Compound, Symmetry, Case, Functional, Remark, Result, experimental value
B2 PdAl, Pm-3m, -, rSCAN, -, electronic DOS in a window of about ±0.2 eV centered on the Fermi energy 0.299 states/eV per atom; mean Fermi speed 10.47 10⁵ m/s, -
cadmium(II) fluoride, P4₂/mnm, +2.4% isotropic strain within the (001) plane, DFT (PBEsol), -, volume 15.7 Å3/atom, unstrained CdF2 (Fm-3m): volume = 13.03 Å³/atom (diffraction)
ThPtPb, P6̄2m, -, AM05, -, electronic DOS in a window of about ±0.2 eV centered on the Fermi energy 0.670 states/eV per atom, -
Nb₂V₂CN₃, Cmmm, -, DFT (PBEsol), -, a-axis length 6.058 Å; b 8.525 Å; cell parameter along the c axis 3.014 Å; density ρ 7.291 g/cc; nearest-neighbor distance averaged over all atoms 2.100 Å, -
Ti3Nb2N5, R-3m, -3.6% biaxial strain in the (10-10) plane, PET-MAD-S 1.6 (machine-learned potential), -, volume 9.7 Å3/atom, -
L12 PtFe3, Pm-3m, -, PET-OMat-S (machine-learned potential), -, volume 13.1 Å3/atom, volume = 12.97 Å³/atom (diffraction)
SnTiS₂Se₂, P3m1, -, optB88-vdW, -, electronic DOS in a window of about ±0.2 eV centered on the Fermi energy 0.476 states/eV per atom, -
BaPbZr2O6, Amm2, -, DFT (PBEsol), -, density ρ 7.102 g/cc; nearest-neighbor distance averaged over all atoms 2.160 Å; a-axis length 8.318 Å; b 5.882 Å; cell parameter along the c axis 5.954 Å; average distance from the Pb site to its 12 nearest neighbors 2.967 Å, -
tantalum arsenide, I4₁md, +0.5% isotropic strain within the (001) plane, DFT (PBEsol), -, a-axis length 3.449 Å; cell parameter along the c axis 11.53 Å; density ρ 12.39 g/cc; nearest-neighbor distance averaged over all atoms 2.598 Å; minimum distance from As to its nearest neighbors 2.598 Å; longest center-to-vertex distance in the As coordination polyhedron 2.614 Å, "unstrained TaAs (tetragonal I4_1md, I41md): a = 3.438, c = 11.648 Å (300 K, synchrotron powder XRD)"
GeBi₂Te₄, -, "atomically thin sheet, uniaxially strained in-plane by -1.6%, normal to a shortest lattice vector", HSE06@PBE, -, calculated E_g (direct) 1.470 eV, -
ordered Ge₀.₅Si₀.₅O₂, Cmmm, +3% biaxial (001) strain at constant perpendicular cell length, DFT (PBEsol), -, nearest-neighbor distance averaged over all atoms 1.839 Å; minimum distance from O to its nearest neighbors 1.807 Å; longest center-to-vertex distance in the O coordination polyhedron 2.005 Å, -
cubic perovskite SrTaO₃, -, -, DFT (PBEsol), -, bulk modulus B 200 GPa, -
rock salt scandium bismuthide, -, "+1% [111] uniaxial strain, lateral dimensions fixed", DFT (PBEsol), -, lowest optical-branch frequency at the BZ center (negative for an imaginary mode) 192.7 cm^-1, -
aluminum diboride, P6/mmm, -, DFT (PBEsol), -, lowest optical-branch frequency at the BZ center (negative for an imaginary mode) 299.0 cm^-1, -
LaPd₂Ge₂, I4/mmm, -, optB88-vdW, -, electronic DOS in a window of about ±0.2 eV centered on the Fermi energy 0.547 states/eV per atom, -
CoNi₃Si₄, R3, -, DFT (PBE), -, electronic DOS in a window of about ±0.2 eV centered on the Fermi energy 0.311 states/eV per atom, -
Co₄Ni₄Si₃Ge, Pm, "ε_[010] = +1%, uniaxial", DFT (PBE), -, longest center-to-vertex distance in the Si coordination polyhedron 2.744 Å; ⟨ε_⊥⟩ -0.365 %, -
MnCoNi₆, C2/m, -, DFT (PBE), -, enthalpy of formation -0.04 eV atom⁻¹, -
CrMnPGe, Cm, "ε_[100] = -3%, uniaxial", DFT (PBEsol), doubtful, volume 12.2 Å3/atom, -
TaNbV₂O₁₀, P4, -, DFT (PBEsol), -, volume 13.2 Å3/atom, -
lithium aluminum telluride, R3m, -, PET-OMat-S (machine-learned potential), -, lowest optical-branch frequency at the BZ center (negative for an imaginary mode) 35.87 cm^-1, -
calcium sulphate, F4̄3m, "+2% [111] uniaxial strain, lateral dimensions fixed", DFT (PBE), -, m_e* 0.70 mₑ, -
AgCoZr₂F₁₁, P1̄, -, PBE+U, -, enthalpy of formation -3.38 eV atom⁻¹, -
yttrium trihydride, Fm3̄m, -1.2% isotropic strain within the (001) plane, PET-OMat-S (machine-learned potential), -, strain energy 0.229 meV atom⁻¹; mean in-plane stress σ_∥ (positive = tensile) -0.339 GPa, -